monoclinic TaS3 (P21/m): calculated and measured properties

Band gap
- measured: 0.16 eV (monoclinic, Peierls (CDW) gap 2Δ, below the Peierls transition, resistivity)
- calculated, vdW-DF3-opt2: 0.00 eV
- calculated, r2SCAN+rVV10: 0.00 eV

Volume
- measured: 18.55 Å³/atom (293 K, diffraction)
- measured: 18.56 Å³/atom (diffraction)
- calculated, r2SCAN+rVV10: 18.74 Å³/atom
- calculated, vdW-DF3-opt2: 18.48 Å³/atom

Density
- measured: 6.2 g/cm³ (monoclinic, X-ray diffraction)
- calculated, r2SCAN+rVV10: 6.14 g/cm³
- calculated, vdW-DF3-opt2: 6.16 g/cm³